First-principles data

With DFT-r2SCAN, we obtain for Ag3Y (I4/mmm) a V/N of 20.1 Å^3/atom.
With r2SCAN+U+rVV10, we obtain for Cl5CuFeK (C2/c) a V/N of 24.4 Å^3/atom.
Calculations on Sc2TiGa9 (P4/mmm) with DFT-r2SCAN yield a V/N of 16.4 Å^3/atom.
Calculations on FeCrV2O8 (C2/m) with r2SCAN+U yield a V/N of 12.0 Å^3/atom.
With DFT-r2SCAN, we obtain for LaRhIrO6 (P-31c) a V/N of 13.5 Å^3/atom.
With DFT-r2SCAN, we obtain for N6PuSr3U2 (C2/m) a V/N of 16.6 Å^3/atom.
With r2SCAN+rVV10, we obtain for C5H2BrI2N (Pnma) a V/N of 17.9 Å^3/atom.
Calculations on KMn(HSO4)(SO4)·2H2O (P1) with r2SCAN+U yield a V/N of 11.3 Å^3/atom.
With r2SCAN+rVV10, we obtain for Br3H2Tl (C2/c) a V/N of 24.3 Å^3/atom.
With r2SCAN+rVV10, we obtain for CuLuRaSe3 (Cmcm) a V/N of 25.6 Å^3/atom.
Calculations on Hg2La (P6/mmm) with DFT-r2SCAN yield a V/N of 26.5 Å^3/atom. Measurements on it find a volume of 25.83 Å³/atom (diffraction).
Calculations on HfIn2Sc5 (Pbam) with DFT-r2SCAN yield a V/N of 22.9 Å^3/atom.